Calculated properties

When tetragonal ordered LiSn0.5Ge0.5 in P4/mmm is calculated with linear response in PBEsol, the dimensionless e-ph coupling constant is 0.60.
We ran a learned potential, harmonic, on a structure that the potential relaxed and DFT didn't on β-NaFeO2-type ZnGeN2 (element: Ge) and found that its minimum optical mode frequency at Γ from a machine-learning force field (MLFF, imaginary modes negative) is 135 cm-1, its maximum phonon frequency at Γ from a machine-learned interatomic potential (no NAC) is 809 cm-1, its minimum phonon frequency over cell-doubling q-points with a machine-learned interatomic potential (negative values denote imaginary frequencies) is 100 cm-1, its largest imaginary phonon frequency from a machine-learning potential (given as negative, 0 if none) is 0 cm-1, its highest phonon frequency from a machine-learned interatomic potential is 874 cm-1 and its average phonon frequency from a machine-learning interatomic potential is 427 cm-1. Experimentally, it has a highest zone-centre phonon of 785.9 cm⁻¹ (single crystal, polarized micro-Raman).
We ran HSE06 on cubic Rb2NaSbF6 in Fm-3m and found that its calculated minimum direct band gap is 5.51 eV.
When cubic SrPtAs in P213 is calculated with PBEsol, the calculated band-gap energy is 0.00 eV. In experiments on SrPtAs (P63/mmc), the band gap is 0 eV (a metal, no gap).